Computed values

Compound	Space group	Case	experimental value	Theory	Remark	Net magnetic moment [μB/atom]
FeNi3B4	Pm	-	-	PBE	-	0.12
PdCoOTe	R3m	-	-	PBEsol	-	0.58
thiospinel zinc thiochromite	-	spins ferromagnetic	ZnCr2S4 (Fd-3m): saturation moment per atom = 0.8571 μB (single crystal, in a saturating field, 1.5 K, pulsed-field magnetisation)	PBE	-	0.86
Ba2RuTaO6	Fm-3m	-	-	HSE06	-	0.10
FePtNi2	Cmmm	-	-	PBEsol	-	1.10
MgNi6Si6	P6/mmm	-	-	PBE	-	0.00
LiYCrO4	P21/c	-	-	PBE+U	-	0.29
beta-FeB	Pnma	-0.75% biaxial strain in the (001) plane	unstrained FeB (beta-FeB type, Pnma): saturation moment per atom = 0.55 μB (4 K, magnetometry)	PBE	-	0.59
MoFeIn	I4mm	on the lattice of MoFeAl	-	PBEsol	-	0.06
MnCoPd2	Pmmm	-	-	PBEsol	-	1.59
MnCl2 (manganese(II) chloride)	C2/m	-3.6% biaxial strain in the (001) plane	-	r²SCAN+rVV10	-	0.00
FeNiB2	Amm2	-	-	PBEsol	-	0.24
CoPt2RuSi4	Pm	at 4.5 GPa	-	r2SCAN	-	0.03
Fe4Ni	I4/mmm	-	Fe0.8Ni0.2 (alloy): saturation moment per atom = 2.22 μB	vdW-DF-C09	-	2.16
Sr2RuNbO6	I4/m	+1.5% biaxial strain in the (001) plane	-	PBE	-	0.08
Li2DyIn	Fm-3m	-	-	PBE	-	1.20
MoFeCuZn	P4mm	-	-	PBEsol	-	0.60
LiErSe2	R-3m	-	-	r2SCAN	-	0.75
VSn3S7Se	P3m1	-	-	PBEsol	-	0.09
CoPbGe2O7	Cmcm	-	-	PBE+U	-	0.00
Ta3Co20B6	Fm-3m	-	-	PBE	-	0.47
K2IrMoO6	P4/mmm	-	-	HSE06	-	0.07
FeO (iron(II) oxide)	Fm-3m	+3.38% shear strain between [110] and [001]	-	r2SCAN	-	2.00
L10 iron palladium	-	spins ferromagnetic	Fe0.5Pd0.5 (alloy, Fm-3m): saturation moment per atom = 1.586 μB	r²SCAN+rVV10	-	1.72
Ti2CrCN2	P-3m1	-	-	PW91	-	0.40
MoVS4	P-6m2	+0.5% biaxial strain in the (0001) plane	-	r2SCAN	-	0.16
NiSnBr6	R3	-	-	LDA (VWN)	-	0.25
RuFeIn2	P4/mmm	at 6 GPa	-	PW91	doubtful	0.49
NiFe	R-3m	-	Fe0.5Ni0.5 (alloy, Fm-3m): saturation moment per atom = 1.65 μB (magnetisation)	PBE	-	1.61
CrN (chromium nitride)	I4/mmm	+1% uniaxial strain along [001]	-	PBEsol	-	0.00
FeCoNiAl	P4mm	+1.5% shear strain between [100] and [001]	-	PBEsol	-	1.09
Fe3Co8Si5	Pm-3m	-	-	PBE	-	1.12